Simulation summary

Zr₅FeSb₃ [P6₃/mcm], (0001) surface plane, terminated by ZrFe (out of Zr₂Fe), with Zr₃Sb₃ beneath
functional: DFT (r2SCAN)
electron work function: 3.39 eV

LaRhIn₅ [P4/mmm], (001) surface plane, terminated by 2 In, with Rh beneath
functional: DFT (r2SCAN)
electron work function: 4.04 eV

MoMn₂B₄ [Immm], (011) surface plane, Mo-terminated, with Mn beneath
functional: DFT (r2SCAN)
electron work function: 4.04 eV

LaPt2Sn2 [P21/m], (100) surface, ending in Sn over PtSn
functional: DFT (r2SCAN)
electron work function: 4.14 eV

SrAl4 [I4/mmm], (101) surface, ending in Al over Al and Al
functional: DFT (r2SCAN)
electron work function: 4.45 eV
expt.: SrAl4 (body-centred tetragonal, I4/mmm): work function = 3.05 eV (film, (001) face, UPS secondary electron cutoff)

LaTi₂Al₂₀ [Fd-3m], (100) surface plane, terminated by 4 Al, with Al beneath
functional: DFT (r2SCAN)
electron work function: 4.35 eV

LaY₂Ni₉ [R-3m], (01-12) surface plane, terminated by 3 Ni, with Y beneath
functional: DFT (r2SCAN)
electron work function: 3.70 eV

BaCa₂Mg₉ [R-3m], (0001) surface plane, BaMg₂-terminated, with 3 Mg beneath
functional: DFT (r2SCAN)
electron work function: 3.34 eV

Zr8Pd3Zn [P4/mmm], (101) surface, ending in Zr over Pd, Zr, Zr, Pd, Zr, Zr and Zn
functional: DFT (r2SCAN)
electron work function: 3.64 eV

La5RuSn2 [Pbam], (110) surface, ending in half a plane of La over La
functional: DFT (r2SCAN)
electron work function: 2.53 eV

NdAuAl [Pnma], (101) surface plane, Nd-terminated, with NdAu beneath
functional: DFT (r2SCAN)
electron work function: 2.84 eV

EuPd2P2 [I4/mmm], (101) surface, ending in half a plane of Eu over Pd
functional: DFT (r2SCAN)
electron work function: 2.35 eV

Sc₄Bi₃Te [Cmmm], (010) surface plane, Sc₂BiTe-terminated, with Sc₂Bi₂ beneath
functional: r2SCAN+rVV10
electron work function: 3.51 eV

GdCuGe [P63/mmc], (10-12) surface, ending in CuGe over 2 Gd
functional: DFT (r2SCAN)
electron work function: 3.93 eV

coldwellite (Pd₃Ag₂S), (111) surface plane, terminated by 3 Ag, with Ag, 3 Pd (out of Pd₃S) and Ag beneath
functional: DFT (r2SCAN)
electron work function: 4.45 eV

Cu₂HgSnTe₂Se₂ [C2], (110) surface plane, terminated by a half layer of Se, with Hg beneath
functional: r2SCAN+rVV10
electron work function: 4.80 eV

TiTa3N4 [Pm-3m], (221) surface, ending in 2 Ta (out of Ta2N2) over TiTaN2
functional: DFT (r2SCAN)
electron work function: 4.64 eV

Sr₃CuFe₂O₈ [Pmmm], (001) surface plane, FeO₂-terminated, with Sr beneath
functional: DFT (r2SCAN)
electron work function: 6.10 eV

Gd₂BiO₂ [I4/mmm], (101) surface plane, Gd-terminated, with O beneath
functional: DFT (r2SCAN)
electron work function: 2.04 eV

Ti₆SiAs₂ [P-62m], (11-20) surface plane, terminated by 2 Ti, with SiAs₂ beneath
functional: DFT (r2SCAN)
electron work function: 3.10 eV

Zr4NbC5 [I4/mmm], (101) surface, ending in half a plane of Zr over C, Zr, C, Zr, C and Nb
functional: DFT (r2SCAN)
electron work function: 3.04 eV

MnPdGe [P-62m], (0001) surface plane, Mn₃Ge-terminated, with Pd₃Ge₂ beneath
functional: DFT (r2SCAN)
electron work function: 3.92 eV

PuPd₂Si₂ [I4/mmm], (001) surface plane, Pu-terminated, with Si beneath
functional: DFT (r2SCAN)
electron work function: 2.47 eV

Fe₃AlC [R-3m], (01-12) surface plane, FeAlC-terminated, with 2 Fe beneath
functional: DFT (r2SCAN)
electron work function: 4.41 eV